First-principles data

KNa3Mg4Sb4 [I4mm, No. 107] was studied in PBEsol, where its transverse acoustic velocity vT in polycrystalline form equals 2.081 km/s and its θD from elastic constants equals 226.6 K.
Within r2SCAN, 3R-calcium disilicide is found to have a DOS within ~0.2 eV of EF of 0.190 states/eV per atom, a Fermi velocity averaged over the Fermi surface of 4.012 10⁵ m/s, an orientationally averaged unscreened plasma frequency of 2.069 eV, a c-axis unscreened plasma energy of 2.497 eV, a ρ0λ averaged over transport directions of 49.86 10⁻¹⁶ Ω m² and a basal-plane resistivity scaling figure of merit (ρ0λ) of 50.76 10⁻¹⁶ Ω m².
Within optB88-vdW, B2 cobalt aluminide [Pm-3m, No. 221] is found to have a volume per atom of 11.7 Å3/atom.
Within PBEsol, K3NaMg4Sb4 [I4mm, No. 107] is found to have an incompressibility of 25 GPa.
Within PBEsol, half-Heusler LuNiSb [F-43m] is found to have a volume per atom of 19.7 Å3/atom. As measured, it has a volume of 20.04 Å³/atom (diffraction).
Pt2In3 [P-3m1] was studied in PBEsol, where its ρλ product along [001] equals 28.03 10⁻¹⁶ Ω m².
InGaN2 [R3m, No. 160] was studied in revTPSS (remark: doubtful: the gap is so narrow that the bands may be crossed or inverted), where its calculated band gap equals 0.08 eV. In the lab, In0.5Ga0.5N (alloy, wurtzite, P63mc) shows a band gap of 1.75 eV (film, 295 K, optical absorption).
B2 RuGa [Pm-3m, No. 221] was studied in PBE (remark: without LO-TO splitting), where its highest optical phonon frequency at Γ equals 208 1/cm.
zinc oxide (ZnO) (+1.5% equibiaxial strain in (0001)) was studied in Tersoff (force field), where its E_strained − E_unstrained equals 3.652 meV atom⁻¹ and its average in-plane stress (σxx + σyy)/2 (tensile > 0) equals 3.316 GPa.
stishovite (silica) [P42/mnm, No. 136] was studied in BKS (force field), where its volume per atom equals 7.6 Å3/atom. Experiment gives SiO2 (P42/mnm) a volume of 7.75 Å³/atom (diffraction).
Within MACE-MPA-0 (machine-learned potential), MgNi2Sn [Fm-3m, No. 225] is found to have a volume per atom of 14.6 Å3/atom. When it is measured, the volume is 14.17 Å³/atom (diffraction).
Within PET-OMAD-S (machine-learned potential), ZrTaCN [P4/mmm, No. 123] is found to have a formation energy per atom of -1.27 eV atom⁻¹.
Within AM05, zinc-blende AlAs [F-43m] (-1.2% uniaxial strain along [110]) (remark: doubtful) is found to have a CBM effective mass of 0.32 m0. In experiments on unstrained AlAs (F-43m), the electron mass is 0.34 m_e (300 K, density-of-states, per valley).
Ga2Cu [P-3m1, No. 164] was studied in SevenNet-0 (machine-learned potential), where its volume per atom equals 15.5 Å3/atom. Experiment gives Ga2Cu (P4/mmm) a volume of 15.59 Å³/atom (diffraction).
CaPb3 [Pm-3m, No. 221] was studied in LDA, where its volume per atom equals 27.7 Å3/atom. When it is measured, the volume is 29.25 Å³/atom (diffraction).
Within PET-OMat-S (machine-learned potential), RhAl3 [Pm-3m, No. 221] (remark: without LO-TO splitting) is found to have a highest optical phonon frequency at Γ of 353 1/cm.
Ge3Si [P-4m2, No. 115] was studied in GFN1-xTB (tight binding), where its volume per atom equals 23.7 Å3/atom.
antifluorite potassium telluride was studied in PET-OMat-S (machine-learned potential), where its volume per atom equals 46.5 Å3/atom. As measured, it has a volume of 46.50 Å³/atom (diffraction).
Within PET-OMAD-S (machine-learned potential), wurtzite cadmium selenide is found to have a formation energy per atom of -0.57 eV atom⁻¹. In the lab, it shows a formation enthalpy of -144.8 kJ/mol (hexagonal, 298 K).
WNbC2 [P-6m2] was studied in PBEsol, where its volume per atom equals 10.8 Å3/atom.
beta-brass (ZnCu) was studied in r2SCAN, where its incompressibility equals 135 GPa. Experiment gives it a bulk modulus of 116.2 GPa (from measured elastic constants).
Within PBEsol, B2 cesium chloride (external pressure of 3 GPa) is found to have an incompressibility of 34 GPa. Experimentally, CsCl (cubic, Pm-3m) at ambient pressure has a bulk modulus of 18 GPa (polycrystal, 293 K).
Within PET-OMat-S (machine-learned potential), NiAgIr2 [P4/mmm] (remark: without LO-TO splitting) is found to have a highest optical phonon frequency at Γ of 224 1/cm.
Within SCAN, Ru2TiAl [P4/mmm] is found to have a DOS within ~0.4 eV of EF of 0.556 states/eV per atom.
Ag2Ga3 [P-3m1, No. 164] was studied in PET-OMat-S (machine-learned potential), where its lowest zone-centre optic mode frequency (negative when imaginary) equals 47.20 1/cm.
In2PAs [P-4m2, No. 115] was studied in PBEsol, where its volume per atom equals 26.8 Å3/atom.
lutetium (Lu) [P63/mmc, No. 194] was studied in PBEsol, where its electron-phonon resistivity at 300 K equals 38.5 μΩ-cm. In experiments on Lu (P63/mmc), the resistivity is 58 μΩ cm (293 K).
Within RPBE, K2IBr [P4/mmm, No. 123] (remark: doubtful: it includes the strain energy of another functional's geometry) is found to have a formation energy referenced to the Fm-3m phases of KI and KBr of 12.75 meV atom⁻¹.
Within PET-OMat-S (machine-learned potential), NiCuGa [P3m1, No. 156] (remark: without LO-TO splitting) is found to have a highest optical phonon frequency at Γ of 247 1/cm.
Within PET-OMat-S (machine-learned potential), HgAl2C2 [P-3m1, No. 164] is found to have a formation energy per atom of 0.49 eV atom⁻¹.
beta-HGaO2 was studied in HSE06, where its calculated band gap equals 5.27 eV. Experimentally, HGaO2 (α, Pnma) has an optical gap of 5.27 eV (direct allowed transition, sol-gel dip-coated film on quartz, UV-VIS absorption).
Within PBEsol, alpha-Ta2C [P-3m1] (-1.2% biaxial strain in the (0001) plane) (remark: doubtful) is found to have a Fermi velocity averaged over the Fermi surface of 4.140 10⁵ m/s.